DFT results

With HSEsol, we obtain for BaSrSe2O6 in R-3 a computed widest band gap in the vicinity of the Fermi level of 5.647 eV and a computed ε(lowest unoccupied) − ε(highest occupied) of 5.647 eV. Calculations on Y substituting for Sc (9-fold site) in Sc4N2Te3 in Pnma (1 in 16) with DSH yield a computed widest band gap in the vicinity of the Fermi level of 2.155 eV and a computed ε(lowest unoccupied) − ε(highest occupied) of 2.155 eV. With r2SCAN+D3(BJ), we obtain for an isolated sheet of InSbSSe2 a computed widest band gap in the vicinity of the Fermi level of 1.076 eV and a computed ε(lowest unoccupied) − ε(highest occupied) of 1.076 eV. Calculations on a neutral missing Sr atom in Sr2ScSbO6 in I4/m, tetragonal (simulation box of 30 atoms) with PBEsol (remark: doubtful: the moment doesn't fit the electron count, so bands are partly filled on this k-mesh) yield a computed widest band gap in the vicinity of the Fermi level of 3.773 eV and a computed ε(lowest unoccupied) − ε(highest occupied) of 0.000 eV. Calculations on Ba2GeNAs in P21/m with HSE06 yield a computed widest band gap in the vicinity of the Fermi level of 0.428 eV and a computed ε(lowest unoccupied) − ε(highest occupied) of 0.428 eV. Experiment gives MgWO4 (P2/c) a band gap of 4.06 eV (wolframite, monoclinic). With mBEEF, we obtain for huanzalaite (magnesium tungstate) a computed widest band gap in the vicinity of the Fermi level of 3.765 eV and a computed ε(lowest unoccupied) − ε(highest occupied) of 3.765 eV. Calculations on Ge substituting for As (site 1 of 2) in AsTeS2 in P1, triclinic (site fraction 1/8) with AM05 yield a computed widest band gap in the vicinity of the Fermi level of 0.328 eV and a computed ε(lowest unoccupied) − ε(highest occupied) of 0.000 eV. With HSE06, we obtain for Zn substituting for Ga in Cu2Ga2S3Te in C2, monoclinic (site fraction 1/8) a computed widest band gap in the vicinity of the Fermi level of 1.733 eV and a computed ε(lowest unoccupied) − ε(highest occupied) of 0.000 eV. Measurements on CuGaO2 (R-3m) find a band gap of 2.55 eV (powder, optical absorption). With LDA+U, we obtain for delafossite copper gallium oxide in R-3m, rhombohedral a computed widest band gap in the vicinity of the Fermi level of 1.221 eV and a computed ε(lowest unoccupied) − ε(highest occupied) of 1.221 eV. With HSE06, we obtain for BaCu3O4 in Cmmm, orthorhombic (remark: doubtful) a computed widest band gap in the vicinity of the Fermi level of 2.631 eV, a computed ε(lowest unoccupied) − ε(highest occupied) of 2.631 eV and a largest local spin magnetic moment μ_spin of 0.647 μB. Experimentally, Ga2AlN3 (alloy, P63mc) has a band gap of 4.09 eV (film, photoluminescence peak). With HSE06, we obtain for a neutral missing Ga atom (site 1 of 2) in Ga2AlN3 in Cc, monoclinic (simulation box of 36 atoms) a computed widest band gap in the vicinity of the Fermi level of 1.599 eV, a computed ε(lowest unoccupied) − ε(highest occupied) of 0.557 eV, a net spin magnetic moment per cell of 3 μB and a largest local spin magnetic moment μ_spin of 0.515 μB. With HSE06, we obtain for a neutral Ba vacancy in BaO6Br2 in C2/c (36-atom cell) (remark: doubtful: the moment doesn't fit the electron count, so bands are partly filled on this k-mesh) a computed widest band gap in the vicinity of the Fermi level of 5.284 eV, a computed ε(lowest unoccupied) − ε(highest occupied) of 0.000 eV, a net spin magnetic moment per cell of 1 μB and a largest local spin magnetic moment μ_spin of 0.184 μB. With PBEsol, we obtain for a neutral missing Zn atom (site 2 of 2) in MgHgZn2Te4 in R3m, rhombohedral (simulation box of 32 atoms) a computed widest band gap in the vicinity of the Fermi level of 0.677 eV and a computed ε(lowest unoccupied) − ε(highest occupied) of 0.000 eV. With B3PW91, we obtain for Mg substituting for In (site 1 of 2) in RbAcIn2Br6 in R3, rhombohedral (site fraction 1/6) a computed widest band gap in the vicinity of the Fermi level of 2.140 eV, a computed ε(lowest unoccupied) − ε(highest occupied) of 1.499 eV, a net spin magnetic moment per cell of 1 μB and a largest local spin magnetic moment μ_spin of 0.181 μB. With HISS, we obtain for S substituting for F (site 1 of 3) in CaTiF5 in C2/c (1 in 20) (remark: doubtful) a computed widest band gap in the vicinity of the Fermi level of 1.564 eV. When undoped CsPbCO3F (P-6m2) is measured, the band gap is 4.15 eV. With HSE06, we obtain for Tl substituting for Pb in CsPbCO3F in P-6m2, hexagonal (site fraction 1/6) (remark: doubtful: the cell's symmetry or starting geometry may have kept it from a lower structure) a computed widest band gap in the vicinity of the Fermi level of 3.735 eV and a computed ε(lowest unoccupied) − ε(highest occupied) of 0.000 eV. As measured, undoped Tl2SiSe3 (phase not stated) has a band gap of 2.1 eV. Calculations on a neutral missing Se atom (site 1 of 3) in Tl2SiSe3 in P-1, triclinic (simulation box of 36 atoms) with HISS yield a computed widest band gap in the vicinity of the Fermi level of 2.271 eV and a computed ε(lowest unoccupied) − ε(highest occupied) of 2.271 eV. In experiments on Cd0.75Hg0.25Te (alloy, F-43m), the optical gap is 1.15 eV (film, electrodeposited as x = 0.72, annealed at 300 C with Hg loss, optical absorption). With optPBE-vdW, we obtain for Cd3HgTe4 in I-42m, tetragonal a computed widest band gap in the vicinity of the Fermi level of 0.217 eV and a computed ε(lowest unoccupied) − ε(highest occupied) of 0.217 eV. In experiments on InAs0.50Sb0.50 (alloy, zinc blende, F-43m), the band gap is 0.11 eV (film, 5 K, magneto-infrared transmission). With revPBE0, we obtain for Ga substituting for In (site 2 of 4) in In2AsSb in P1, triclinic (site fraction 1/16) (remark: doubtful) a computed widest band gap in the vicinity of the Fermi level of 0.676 eV and a computed ε(lowest unoccupied) − ε(highest occupied) of 0.676 eV. With HSE06, we obtain for a neutral missing In atom (next to 4 Sb) in In3Al2AsSb4 in C2, monoclinic (simulation box of 30 atoms) a computed widest band gap in the vicinity of the Fermi level of 0.766 eV and a computed ε(lowest unoccupied) − ε(highest occupied) of 0.000 eV. In experiments on MgTiO3 (R-3), the band gap is 3.7 eV (298 K). With AK13, we obtain for ilmenite magnesium titanate a computed widest band gap in the vicinity of the Fermi level of 4.019 eV and a computed ε(lowest unoccupied) − ε(highest occupied) of 4.019 eV. With HSE06, we obtain for Cu substituting for Cd (site 5 of 7) in Cd7Se6Te in R3m (1 in 21) (remark: doubtful: the cell isn't fully relaxed) a computed widest band gap in the vicinity of the Fermi level of 0.882 eV, a computed ε(lowest unoccupied) − ε(highest occupied) of 0.000 eV, a net spin magnetic moment per cell of 0.000 μB and a largest local spin magnetic moment μ_spin of 0.090 μB. Experiment gives undoped ZnSe (wurtzite, P63mc) a band gap of 2.8 eV. With PBEsol, we obtain for Sn substituting for Se in wurtzite zinc selenide in P6_3mc, hexagonal (site fraction 1/18) (remark: doubtful) a computed widest band gap in the vicinity of the Fermi level of 0.323 eV. With r2SCAN, we obtain for Ag substituting for Cu in La3CuSnS7 in P6_3, hexagonal (site fraction 1/4) a computed widest band gap in the vicinity of the Fermi level of 2.156 eV and a computed ε(lowest unoccupied) − ε(highest occupied) of 2.156 eV.